We ran HSE06 on K3NaNb4O12 in Im-3m (-2.4% biaxial strain in the (111) plane) and found that its calculated smallest valence-to-conduction band gap at the same k-point is 2.892 eV. We ran HSE06 on β-AgGaO2 (-0.5% biaxial strain in the (100) plane) and found that its calculated smallest valence-to-conduction band gap at the same k-point is 1.916 eV and its median energy of optical transitions is 8.940 eV. When unstrained AgGaO2 (β, cristobalite structure, Pna21) is measured, the band gap is 2.18 eV. We ran HSE06 on MgLaCuAsP in Cm and found that its calculated smallest valence-to-conduction band gap at the same k-point is 1.762 eV. We ran PBE0 on Ga2S3 in I41md and found that its calculated smallest valence-to-conduction band gap at the same k-point is 4.404 eV. Experiment gives Ga2S3 (monoclinic, Cc) a band gap of 3.05 eV (single crystal, 300 K, thermoreflectance). When W7O6F30 in R-3 (on the lattice of Te7O6F30) is calculated with r2SCAN+rVV10, the calculated smallest valence-to-conduction band gap at the same k-point is 3.602 eV. When K3Na6SbAs2O12 in I222 is calculated with r2SCAN, the calculated smallest valence-to-conduction band gap at the same k-point is 3.731 eV. We ran GW (G0W0@r2SCAN) on a sheet of PbFI (+2% uniaxial strain in its plane, at right angles to a shortest lattice vector) and found that its calculated smallest valence-to-conduction band gap at the same k-point is 4.404 eV. We ran N12 on Pb3Mg2S5 in C2/m and found that its calculated smallest valence-to-conduction band gap at the same k-point is 1.408 eV. We ran GAM on HgSnF6 in R-3 (on the lattice of HgVF6) and found that its calculated smallest valence-to-conduction band gap at the same k-point is 3.040 eV. When MgHg2Zn3Te6 in Pmm2 (at 1 GPa) is calculated with PBEsol+D3, the calculated smallest valence-to-conduction band gap at the same k-point is 0.788 eV. We ran PBEsol0 on Hf2Zr2SSe7 in P3m1 and found that its calculated smallest valence-to-conduction band gap at the same k-point is 2.528 eV. When C4F12O5Sb2 in C2/c (at 3 GPa) is calculated with HSE06+D3(BJ), the calculated smallest valence-to-conduction band gap at the same k-point is 6.243 eV. When Ga2Al4P5As in P3m1 is calculated with GW (G0W0@HSE06), the calculated smallest valence-to-conduction band gap at the same k-point is 2.957 eV. We ran mBJ on SiGeC2 in P3m1 (at 4 GPa) and found that its calculated smallest valence-to-conduction band gap at the same k-point is 4.185 eV. When Cd2SiO4 in Pbam is calculated with MN12-SX, the calculated smallest valence-to-conduction band gap at the same k-point is 2.796 eV. We ran HSE06 on SiO2 in Cc and found that its calculated smallest valence-to-conduction band gap at the same k-point is 7.420 eV. Experiment gives SiO2 (P42/mnm) an optical gap of 8.75 eV (single crystal, 290 K, optical absorption threshold). When C4H10N12O8 in C2/c (at 6 GPa) is calculated with HSE06+D3(BJ), the calculated smallest valence-to-conduction band gap at the same k-point is 4.389 eV and the orientationally averaged effective hole mass (harmonic average) is 1.819 m0. We ran rSCAN on ZrSnSe2S2 in P-4 (at 3 GPa) and found that its calculated smallest valence-to-conduction band gap at the same k-point is 1.235 eV. When C12H24N2Te2 in P-1 is calculated with vdW-DF-cx, the calculated smallest valence-to-conduction band gap at the same k-point is 1.010 eV. When Na4CdAs2 in R-3m is calculated with evGW0@r2SCAN, the calculated smallest valence-to-conduction band gap at the same k-point is 1.565 eV. We ran HSE06 on YTiNO2 in I212121 and found that its calculated smallest valence-to-conduction band gap at the same k-point is 2.797 eV and its orientationally averaged effective hole mass (harmonic average) is 0.850 m0. When CuAl2AsSe2 in I-4m2 is calculated with HSE06, the calculated smallest valence-to-conduction band gap at the same k-point is 1.850 eV and the orientationally averaged effective hole mass (harmonic average) is 0.396 m0. We ran TASK on Ca3Ga2O6 in I4/mmm (-1% uniaxial strain along [100]) and found that its calculated smallest valence-to-conduction band gap at the same k-point is 4.014 eV. We ran HSE06 on HgPb4Se5 in R-3m and found that its calculated smallest valence-to-conduction band gap at the same k-point is 0.842 eV. When Ag4In4Se5S3 in P1 (-2% biaxial strain in the (001) plane) is calculated with evGW0@PBEsol, the calculated smallest valence-to-conduction band gap at the same k-point is 0.882 eV. When YNbSe4 in I41/a (at 4 GPa) is calculated with SCAN+rVV10, the calculated smallest valence-to-conduction band gap at the same k-point is 0.606 eV. When In5Ga3Te4Se4 in P3m1 (at 4 GPa) is calculated with HSE06+D3, the calculated smallest valence-to-conduction band gap at the same k-point is 0.770 eV. We ran GW (G0W0@HSE06) on Mg2Be4Se3Te3 in P3m1 and found that its calculated smallest valence-to-conduction band gap at the same k-point is 2.743 eV. We ran GW (G0W0@HSE06) on 2H-YCuO2 (+1.2% biaxial strain in the (10-10) plane) and found that its calculated smallest valence-to-conduction band gap at the same k-point is 4.324 eV. We ran r2SCAN-L on B2PAs in R3m (+1.2% biaxial strain in the (10-10) plane) and found that its calculated smallest valence-to-conduction band gap at the same k-point is 2.699 eV. When Li2HgSiS3Se in Cm is calculated with HSE06, the calculated smallest valence-to-conduction band gap at the same k-point is 2.941 eV and the orientationally averaged effective hole mass (harmonic average) is 1.377 m0. When PbS2 in P63mc (on the lattice of SnS2) is calculated with r2SCAN+rVV10, the calculated smallest valence-to-conduction band gap at the same k-point is 0.537 eV.